Zr3Ge2O10 (space group I41/a) by r²SCAN -> volume 10.7 Å³ per atom
rhombohedral Ga₆Al₁₀B (space group R3m) by r²SCAN -> volume 15.9 Å³ per atom
orthorhombic Au₂Ge₅ (space group Pmma) by r²SCAN -> volume 21.5 Å³ per atom
rhombohedral Bi₂Mg₁₅Te₁₂ (space group R3̄) by r2SCAN+rVV10 -> volume 32.5 Å³ per atom
Ni7Al6Si2 (space group R-3m) by r²SCAN -> volume 12.0 Å³ per atom
hexagonal Ra₂ZnTeO₆ (space group P6₃mc) by r²SCAN -> volume 14.8 Å³ per atom
tetragonal TaPd₂ (space group I4/mmm) by r²SCAN -> volume 15.8 Å³ per atom; vs lab value: TaPd2 (Immm): volume 15.36 Å³/atom (diffraction)
orthorhombic Fe₁₄CoAl (space group Cmmm) by r²SCAN -> volume 11.8 Å³ per atom
orthorhombic Sr₃AcAl₈ (space group Pmma) by r²SCAN -> volume 25.4 Å³ per atom
monoclinic Cs₂PdTe₂ (space group C2/m) by r2SCAN+rVV10 -> volume 37.3 Å³ per atom
cubic MoC (space group P2₁3) by r²SCAN -> volume 10.4 Å³ per atom
orthorhombic La₃AlC (space group Imma) by r²SCAN -> volume 28.3 Å³ per atom
monoclinic Li₂ZnFe₂(AsO₃)₂(OH)₂ (space group C2/m) by r2SCAN+U -> volume 12.1 Å³ per atom
orthorhombic BaSi (space group Pnma) by r²SCAN -> volume 31.3 Å³ per atom; vs lab value: BaSi (Cmcm): volume 30.97 Å³/atom (diffraction)
rhombohedral Ra₂Ni₉B₆ (space group R3̄c) by r²SCAN -> volume 12.4 Å³ per atom
β-TeO₃ by HSE -> volume 11.5 Å³ per atom; vs lab value: volume 11.35 Å³/atom (diffraction)
hexagonal Na₃BO₃ (space group P6₃/m) by HSE -> volume 12.2 Å³ per atom; vs lab value: Na3BO3 (P21/c): volume 12.18 Å³/atom (diffraction)
rhombohedral Sc₂Zr₃C₅ (space group R3̄m) by r²SCAN -> volume 13.0 Å³ per atom
monoclinic Ba₃V₄O₁₃ (space group C2/c) by HSE -> volume 17.1 Å³ per atom; vs lab value: volume 16.68 Å³/atom (diffraction)
GaAl(BO3)2 (space group R-3) by r2SCAN+rVV10 -> volume 8.2 Å³ per atom
monoclinic Mg₉Zn₂O₁₀(OH)F (space group P2₁/m) by r2SCAN+rVV10 -> volume 9.3 Å³ per atom
Pt3Cd (space group Pm-3m) by r²SCAN -> volume 16.0 Å³ per atom
monoclinic Cu₁₆Zn₈InSn₇HTe₇Se₂₄ (space group Cm) by HSEsol -> volume 23.6 Å³ per atom
MgBe4Ga2Si2N8 (space group P2/c) by r²SCAN -> volume 9.4 Å³ per atom
RbUO3 (space group Pm-3m) by r²SCAN -> volume 16.3 Å³ per atom; vs lab value: volume 16.15 Å³/atom (diffraction)
rhombohedral MgNi₃Cu₂ (space group R3m) by r²SCAN -> volume 12.2 Å³ per atom
tetragonal In₅Ga₂AlAs₈ (space group I4̄m2) by HSE -> volume 26.3 Å³ per atom
orthorhombic BaGe₂ by r²SCAN -> volume 30.6 Å³ per atom; vs lab value: BaGe2 (I41/amd): volume 27.93 Å³/atom (diffraction)
orthorhombic NaCa₂Zn₂Ga₉ (space group Immm) by r²SCAN -> volume 18.9 Å³ per atom
monoclinic Hf₂Bi (space group C2/m) by r²SCAN -> volume 23.5 Å³ per atom
monoclinic Ce₃HfO₈ (space group C2/c) by r²SCAN -> volume 13.1 Å³ per atom
tetragonal CaLa₂O₂ (space group I4/mmm) by r²SCAN -> volume 30.4 Å³ per atom